barium strontium tantalum oxide (Ba3SrTa2O9) (P6_3/mmc, #194) by r2SCAN meta-GGA -> hole effective mass (harmonic mean over directions) 2.623 m₀
MgSiN2 (P3m1) by DFT (PBE) -> calculated minimum vertical band gap 1.508 eV; vs measured: MgSiN2 (Pna21): smallest direct gap = 6.35 eV (film, optical transmittance)
GeSi3 (P2_1/m, #11), P = 1.5 GPa by DFT (PBE) -> lowest optical phonon frequency at Γ (imaginary shown as negative) 69.06 1/cm
lead tin oxide (PbSnO2) (P4mm, #99), (001)-plane biaxial strain: +3.6%, cell clamped out of plane by HSE06@PBE -> calculated VBM–CBM gap 1.8 eV